{"compound": "C54 RuAl2", "measured": "band gap = 0.3 eV (polycrystal, 95% dense, Arrhenius fit of resistivity above 500 K)", "method": "HSE06@PBE", "theoretical band-gap energy [eV]": 0.52}
{"compound": "WC-type molybdenum phosphide", "system": "+1% (11-20) biaxial strain", "measured": "unstrained MoP (P-6m2): band gap = 0 eV (a metal, no gap)", "method": "r2SCAN+rVV10", "theoretical band-gap energy [eV]": 0.00}
{"compound": "TaCuGe2", "space_group": "P4/nmm", "method": "LDA (VWN)", "theoretical band-gap energy [eV]": 0.00}
{"compound": "CsNaPdH2", "space_group": "I4mm", "system": "+0.75% (001) biaxial strain", "method": "HSE12s", "theoretical band-gap energy [eV]": 0.79}
{"compound": "aluminum antimonide", "measured": "band gap = 1.6 eV (zincblende, 0 K)", "method": "hybrid DFT (HSE06)", "theoretical band-gap energy [eV]": 1.79}
{"compound": "Mg2In3AlO8", "space_group": "R-3m", "system": "constrained to the Cd2In3AlO8 lattice", "method": "evGW0@PBEsol", "theoretical band-gap energy [eV]": 3.45}
{"compound": "NbTa2Mo", "space_group": "Fm-3m", "system": "constrained to the NbW2Mo lattice", "method": "DFT (PBEsol)", "theoretical band-gap energy [eV]": 0.00}
{"compound": "RbNaIn2Si2", "space_group": "P4mm", "system": "on the lattice of KNaIn2Si2", "method": "vdW-DF2", "theoretical band-gap energy [eV]": 0.00}
{"compound": "TiW2NbSi4", "space_group": "Pmm2", "method": "DFT (r2SCAN)", "theoretical band-gap energy [eV]": 0.00}
{"compound": "LaSi2Al2", "space_group": "I4/mmm", "method": "hybrid DFT (HSE06)", "theoretical band-gap energy [eV]": 0.00}
{"compound": "ScNi4Al", "space_group": "Cmmm", "method": "HSE12s", "theoretical band-gap energy [eV]": 0.00}
{"compound": "Ruddlesden-Popper Ba2ZrO4", "system": "-1.5% (001) biaxial strain", "method": "evGW@r2SCAN", "theoretical band-gap energy [eV]": 5.17}
{"compound": "In2Sc3P4N", "space_group": "Cm", "method": "hybrid DFT (HSE06)", "theoretical band-gap energy [eV]": 0.00}
{"compound": "Nb3Fe", "space_group": "Fm-3m", "system": "constrained to the Nb3Ru lattice", "method": "HISS", "theoretical band-gap energy [eV]": 0.00}
{"compound": "CaCoS2O8", "space_group": "C2/m", "method": "DFT (PBEsol)", "theoretical band-gap energy [eV]": 0.36}
{"compound": "ordered Ge0.5Si0.5C", "space_group": "P-4m2", "method": "hybrid DFT (HSE06)", "theoretical band-gap energy [eV]": 2.32}
{"compound": "Be", "space_group": "P63/mmc", "system": "+1.8% shear strain between [0001] and [11-20]", "measured": "unstrained Be (P63/mmc): band gap = 0 eV (a metal, no gap)", "method": "MN12-SX", "theoretical band-gap energy [eV]": 0.00}
{"compound": "Ga2Al2AsSb3", "space_group": "P3m1", "system": "+2% (11-20) biaxial strain", "method": "r2SCAN+SOC", "theoretical band-gap energy [eV]": 0.00}
{"compound": "MnInCd", "space_group": "Pmmm", "method": "PBEsol+DMFT", "theoretical band-gap energy [eV]": 0.00}
{"compound": "M'-yttrium tantalate", "space_group": "P2/c", "measured": "band gap = 5.1 eV (powder, absorption edge and luminescence excitation)", "method": "DFT (r2SCAN)", "theoretical band-gap energy [eV]": 4.59}
{"compound": "ordered Rb0.75K0.25I", "space_group": "Cmmm", "system": "(001)-plane biaxial strain: -3%, cell clamped out of plane", "method": "r2SCANh", "theoretical band-gap energy [eV]": 5.11}
{"compound": "BeCdSeTe", "space_group": "Pmm2", "system": "+1% biaxial strain in the (100) plane", "method": "DFT (r2SCAN)", "theoretical band-gap energy [eV]": 1.31}
{"compound": "YHfZr", "space_group": "P3m1", "method": "hybrid DFT (HSE06)", "theoretical band-gap energy [eV]": 0.00}
{"compound": "Cd3MgSe3Te", "space_group": "P3m1", "method": "DFT (PBEsol)", "theoretical band-gap energy [eV]": 0.60}